Task: estimate the PET-MAD-S 1.6 (machine-learned potential) result for B3Al2P2Sb3 in R3m, rhombohedral.
Answer: shear modulus (Hill average) 61.30 GPa, Young's modulus (Hill average) 150.3 GPa, elastic constant C11 184.3 GPa, elastic constant C12 48.50 GPa, elastic constant C13 38.21 GPa and elastic constant C33 203.6 GPa

Q: What does r2SCAN+rVV10 give for Ni2Te in Cmcm (+0.5% biaxial strain in the (010) plane)?
A: The calculated band gap is 0.0 eV.

Task: estimate the DFT (r2SCAN) result for Mo2SiP in Pmn21, orthorhombic.
Answer: density 7.114 g/cm³, mean distance to the nearest neighbour 2.486 Å, lattice constant a 3.197 Å, lattice constant b 5.671 Å, lattice constant c 6.462 Å and mean distance from the Si site to its 8 nearest neighbours 2.572 Å

Q: What does DFT (r2SCAN) give for V4CoZn in P4/mmm?
A: The volume is 13 Å³ per atom.

Q: What does BEEF-vdW give for N in P63/mmc, hexagonal (uniaxial strain ε = +4.5% along [11-20]) (remark: without LO-TO splitting)?
A: The highest zone-center phonon is 2429 cm⁻¹.
In experiments on unstrained N2 (Pa-3), the highest zone-centre phonon is 2328 cm⁻¹ (Raman).

Task: estimate the DFT (r2SCAN) result for BaNiSnGe2 in I4mm, tetragonal.
Answer: volume 22 Å³ per atom

Task: estimate the hybrid DFT (HSE06) result for LiSr2AuO4 in P4/mmm, tetragonal.
Answer: bulk modulus 96 GPa

Task: estimate the SevenNet-l3i5 (machine-learned potential) result for NbVW in I4mm, tetragonal.
Answer: elastic constant C44 31.21 GPa, Poisson's ratio (Hill average) 0.422, longitudinal speed of sound in a polycrystal 4.747 km/s, transverse speed of sound in a polycrystal 1.740 km/s and elastic Debye temperature 234.4 K

Task: estimate the HSE06+D3(BJ) result for NiTe in R-3m, rhombohedral (uniaxial strain ε = -2% along [1-100]).
Answer: density of states within about 0.2 eV of the Fermi level 0.467 states/eV per atom, mean Fermi velocity 7.275 10⁵ m/s, energy relative to the unstrained cell 0.659 meV/atom and uniaxial stress, positive in tension -0.901 GPa

Task: estimate the vdW-DF3-opt1 result for ZrTaNb2N4 in Pmm2, orthorhombic.
Answer: density of states within about 0.2 eV of the Fermi level 0.357 states/eV per atom

Q: What does PET-OMAD-S (machine-learned potential) give for ZrGe in Cmcm, orthorhombic?
A: The lowest optical phonon at the zone centre (negative if imaginary) is 104.4 cm⁻¹.

Task: estimate the HSE12 result for YSc2Rh3Ni6 in C2/m, monoclinic (remark: doubtful: it relaxed to a cell whose proportions differ from the given one's by over 8%).
Answer: density of states within about 0.4 eV of the Fermi level 0.239 states/eV per atom, spin polarisation near the Fermi level -23.99 %, largest spin moment on one atom 0.851 μB and energy of mixing from ScRhNi2 and YRhNi2 in the P4/mmm structure 7.542 meV/atom